Computed values

HSE06+D3 gives F (space group Cmce) (at 6 GPa) a computed band gap of 6.20 eV.

LDA gives C₁₆H₈N₂ (space group P1̄) (at 1 GPa) a hole mass (harmonic mean over directions) of 2.672 m_e.

MACE-MPA-0 (machine-learned potential) predicts that Ni₂Sn₃ (space group P3̄m1) has a bulk modulus of 81 GPa.

HSE06+D3 gives C₁₈H₈N₄O₂ (space group C2/m) (at 2 GPa) a longest distance from O to its first shell of neighbours of 1.227 Å and a change in volume of -9.124 %.

In experiments on unstrained FeGe (P213), the volume is 12.89 Å³/atom (diffraction). PBEsol gives kagome FeGe (+1.5% uniaxial strain along [0001]) a volume of 13.9 Å³/atom.

Experimentally, unstrained MgWO4 (P2/c) has a volume of 10.98 Å³/atom (diffraction). PBEsol gives wolframite-type MgWO₄ (space group P2/c) (-1% uniaxial strain along [010]) a volume of 10.9 Å³/atom.

r2SCAN+D3(BJ) gives C₁₀H₁₈Br₂N₄Se₂Sn (space group P1̄) (remark: doubtful) a hole mass (harmonic mean over directions) of 3.167 m_e.

HSE06 gives CeIrAl₄Ga₂ (space group P4/mmm) (at 6 GPa) a density of states within about 0.2 eV of the Fermi level of 0.269 states/eV per atom.

PBEsol gives PtRhNiAl₃ (space group I4/mmm) a volume of 13.0 Å³/atom.

r2SCAN predicts that Pd₃C (space group R3̄c) (on the lattice of Ni3C) has a density of states within about 0.2 eV of the Fermi level of 0.361 states/eV per atom.

PBEsol gives RbAg2AuS2 (space group C2/c) a hole mass (harmonic mean over directions) of 0.479 m_e.

r2SCAN predicts that Tm₂O₂Se (space group P3̄m1) has a net magnetic moment of 0.79 μB/atom.